## L21 Ru₂TaGa
DFT-r2SCAN results
average Bader volume of Ru: 17.0 Å³
average Bader volume of Ta: 12.5 Å³
average Bader volume of Ga: 11.7 Å³

## rhombohedral Ba₃FeUSe₆ (space group #167)
r2SCAN+rVV10 results
number of electrons in occupied 5p states per Ba atom: 6.0
normalized first moment of the occupied Ba 5p projected density of states about the VBM: -13.12 eV
number of electrons in occupied 3d states per Fe atom: 6.3
normalized first moment of the occupied Fe 3d projected density of states about the VBM: -3.39 eV
number of electrons in occupied 6d states per U atom: 2.5
number of electrons in occupied 5f states per U atom: 2.9

## trigonal PdIrTeO₆ (space group #163)
DFT-r2SCAN results
net magnetization: 0.11 T
spin polarization at E_F: 100 %

## monoclinic Y₃ScAs₄ (space group #13)
DFT-r2SCAN results
enthalpy of formation: -1.74 eV per atom

## cubic HfZrMoNi (space group #216)
DFT-r2SCAN results
C_abs/V of a small sphere in water (400–700 nm): 14 μm²/μm³
C_abs/V of a small sphere in water (700–1350 nm): 3.3 μm²/μm³

## orthorhombic ScMn₂B₆ (space group #71)
DFT-r2SCAN results
g(E_F): 0.21 per eV per atom

## tetragonal MnPt₉Ga₂ (space group #123)
DFT-r2SCAN results
bulk modulus B: 234 GPa

## δ-Ga₂O₃
DFT-r2SCAN results
shear elastic modulus: 95.2 GPa
Young's modulus E: 249 GPa
Poisson's ratio σ: 0.31
density ρ: 6.26 g/cm^3
bulk modulus (K): 213 GPa
A^U: 0.13
lab value: Ga2O3 (C2/m): shear modulus 79.9 GPa (single crystal, resonant ultrasound spectroscopy), Poisson's ratio 0.31 (single crystal, resonant ultrasound spectroscopy); Ga2O3 (hexagonal): density 6440 kg/m³; Ga2O3 (β, C2/m): Young's modulus 261 GPa (single crystal, nanomechanical resonators), bulk modulus 202 GPa

## orthorhombic PbBrCl (space group #62)
r2SCAN+rVV10 results
hole effective mass along the a axis: 1.2 mₑ
m*_h,b: 1.5 mₑ
effective mass of holes in the c direction: 3.6 mₑ

## orthorhombic Fr₂PuO₃ (space group #36)
r2SCAN+rVV10 results
effective mass of holes in the c direction: 1.6 mₑ

## triclinic C₁₄H₁₂F₂N₂O₃ (space group #2)
r2SCAN+rVV10 results
number of electrons in occupied 2p states per C atom: 2.6
normalized first moment of the occupied C 2p projected density of states about the VBM: -5.07 eV
number of electrons in occupied 1s states per H atom: 0.6
normalized first moment of the occupied H 1s projected density of states about the VBM: -6.38 eV
number of electrons in occupied 2p states per O atom: 4.7
normalized first moment of the occupied O 2p projected density of states about the VBM: -3.29 eV

## orthorhombic Pt₁₄AuIn (space group #38)
DFT-r2SCAN results
average Bader volume of Pt: 15.9 Å³
average Bader volume of Au: 16.0 Å³
average Bader volume of In: 12.5 Å³

## cubic HfCoRuGa (space group #216)
DFT-r2SCAN results
shear elastic modulus: 106 GPa
Young's modulus E: 271 GPa
Poisson's ratio σ: 0.28
density ρ: 11.9 g/cm^3
bulk modulus (K): 207 GPa
A^U: 0.00

## orthorhombic LaCuAs₂ (space group #42)
DFT-r2SCAN results
cell volume per atom: 21.0 Å³/atom

## Sr2CuAuSb2 (space group P-6m2)
r2SCAN+rVV10 results
electric field gradient (EFG) V_zz at strontium nuclei: -0.29 ×10²¹ V/m²
EFG asymmetry (Sr): 0.00
magnitude of C_Q(Sr): 2.11 MHz
highest-frequency Sr NQR line: 0.352 MHz
electric field gradient (EFG) V_zz at copper nuclei: 6.88 ×10²¹ V/m²
EFG asymmetry (Cu): 0.00

## orthorhombic FeRhIrPt (space group #47)
DFT-r2SCAN results
number of electrons in occupied 5d states per Pt atom: 8.9
occupied Pt 5d band centre relative to E_F: -4.04 eV

## orthorhombic CrMn₂B₄ (space group #71)
DFT-r2SCAN results
number of electrons in occupied 3d states per Cr atom: 5.1
occupied Cr 3d band centre relative to E_F: -2.89 eV
number of electrons in occupied 3d states per Mn atom: 5.7
occupied Mn 3d band centre relative to E_F: -2.76 eV
number of electrons in occupied 2p states per B atom: 2.6
occupied B 2p band centre relative to E_F: -5.65 eV

## Sb2XeF16 (space group P-1)
r2SCAN+rVV10 results
E_hull: 0.0 meV per atom
cohesive energy of the solid: 2.91 eV per atom
density ρ: 4.04 g/cm^3
formation energy per atom including spin-orbit coupling: -1.859 eV per atom

## ZrCuAg (space group P-6m2)
DFT-r2SCAN results
first-neighbor distance r(Cu–Ag): 2.62 Å
shortest Zr–Zr distance: 2.85 Å

## CoTiWO6 (space group P-31c)
DFT-HSE06 results
calculated minimum vertical gap between the valence and conduction bands: 3.60 eV
calculated E_g (with SOC): 3.55 eV

## triclinic C₁₁H₁₅N₃O₅ (space group #2)
r2SCAN+rVV10 results
band gap pressure coefficient: -81.2 meV/GPa
calculated V(dE_g/dV): 1.19 eV
calculated direct band gap deformation potential ∂E_g,dir/∂ln V: 1.06 eV
bulk modulus (K): 14.7 GPa

## hexagonal Zn₂InGaO₅ (space group #194)
DFT-r2SCAN results
Pugh's ratio B/G: 3.04
longitudinal sound velocity: 6.32 km s⁻¹
shear sound velocity: 3.02 km s⁻¹
average sound velocity: 3.40 km s⁻¹
θ_D: 445 K
κ_ph,min: 1.3 W/(m·K)

## monoclinic La₄Ir₂In₅ (space group #10), Ir-193 Mossbauer data
DFT-r2SCAN results
isomeric shift of iridium referred to Ir metal: 1.94 mm/s

## orthorhombic HfZr₃ (space group #25)
DFT-r2SCAN results
enthalpy of formation: 0.01 eV per atom